Simulation summary

formula; space group; case; theory; remark; result; measured
NbSiC₂; #160; +1.8% shear deformation between [11-20] and [1-100]; DFT-PBE; -; "average DOS within approximately ±0.2 eV of the Fermi level 0.471 states/eV per atom; average electron speed at the Fermi level 3.300 10⁵ m/s; strain energy 1.573 meV/atom; τ 2.253 GPa"; -
NbTaLi₂O₆; #148; ε_[0001] = +3%, uniaxial; DFT-PBE; -; volume 11.0 Å³/atom; -
RuPd₃Ge₂Si₂; #6; -; DFT-PBE; -; formation energy from the elements -0.48 eV per atom; -
MoNb; #65; +1.5% shear deformation between [010] and [100]; PET-OMAD-S (machine-learned potential); -; "strain energy 0.482 meV/atom; τ 0.614 GPa"; -
PbSnSTe; #160; -; PET-OMAD-S (machine-learned potential); -; volume 36.1 Å³/atom; -
NaCl-type KI; -; -; DFT-r2SCAN; -; volume 44.6 Å³/atom; volume = 44.09 Å³/atom (diffraction)
VOBr; -; 2D sheet, uniaxial strain of +1% parallel to the shortest primitive vector; DFT-PBEsol; -; "average DOS within approximately ±0.2 eV of the Fermi level 0.798 states/eV per atom; spin polarization near the Fermi level 100 %; highest spin magnetic moment among all atomic sites 1.836 μB"; -
ScYN₂; #123; ε_[110] = +1.6%, uniaxial; PET-MAD-S 1.6 (machine-learned potential); -; "strain energy 3.088 meV/atom; tension-positive uniaxial stress 4.576 GPa"; -
ordered Sc₀.₇₅In₀.₂₅N; #12; -2% biaxial strain parallel to (001); DFT (LDA); -; calculated electronic band gap 0.82 eV; -
Zr₃Si₃N₈; #174; in the unit cell of Ge₃Si₃N₈; DFT-r2SCAN; -; calculated electronic band gap 1.43 eV; -
GeSi₅; #156; at 2 GPa; Tersoff (force field); -; lowest zone-centre optic mode frequency (negative when imaginary) 63.74 1/cm; -
PdCoSi₂; #4; -1.5% biaxial strain parallel to (001); DFT-PBEsol; -; "longest Pd bond length in the first coordination shell 2.887 angstrom; out-of-plane strain ε_⊥ for the (001) orientation 2.176 %"; -
Ti₃Se₂O₄; #5; -; MACE-MPA-0 (machine-learned potential); without LO-TO splitting; highest optical phonon frequency at Γ 734 1/cm; -
PtSnS₄; #164; +1% biaxial strain parallel to (0001); PET-OMAD-S+D3(BJ) (machine-learned potential); doubtful: it relaxed to a cell whose proportions differ from the given one's by over 8%; "strain energy 1.658 meV/atom; mean biaxial stress (tension positive) 1.466 GPa"; -
WCaBa₂O₆; #87; -1.2% biaxial strain parallel to (110); DFT-PBEsol; -; "strain energy 3.910 meV/atom; mean biaxial stress (tension positive) -3.389 GPa"; -
InBAlN3; P21; -; DFT-PBEsol; -; "unit-cell parameter a 5.317 angstrom; b 4.837 angstrom; unit cell dimension c 5.321 angstrom; mass density 5.445 g/cm^3; nearest-neighbor distance averaged over all atoms 1.731 angstrom; conventional unit-cell parameter β 119.8 deg"; -
CoCu; Pmmn; -; DFT-PBE; doubtful; average electron speed at the Fermi level 3.063 10⁵ m/s; -
GeBi2Te4; -; sheet, +0.5% uniaxial strain in its plane, at right angles to a shortest lattice vector; revPBE; doubtful; ionization potential (IP) 4.61 eV; -
Cd₂GeSiN₄; #7; -; DFT-PBE; -; mean Ge-site bond distance (CN = 4) 1.873 angstrom; -
SnZrPb₂O₆; #99; biaxially strained by -2.25% in the (100) plane, cell otherwise fixed; PET-OMat-S (machine-learned potential); -; "strain energy 14.96 meV/atom; mean biaxial stress (tension positive) -7.832 GPa"; -
baddeleyite-type TaNO; -; -; DFT-PBE; -; hole eff. mass (directional harmonic avg.) 1.207 m0; -
ZrTiCa₂O₆; #123; at 8 GPa; mBJ; -; electron effective mass m* 0.73 m0; -
Sr₄Sb₂O; #139; in the unit cell of Sr₄As₂O; DFT-PBE; -; "c33 119.8 GPa; c44 21.26 GPa; isotropic Poisson ratio (VRH) 0.286; speed of sound (longitudinal, polycrystalline) 4.523 km/s; transverse wave speed c_T in a polycrystalline solid 2.475 km/s; elastic-constant Debye temperature T_D 270.5 K"; -
Hf₂SrBaO₆; #160; in the unit cell of BaSrTi₂O₆; DFT-HSE06; -; calculated electronic band gap 5.47 eV; -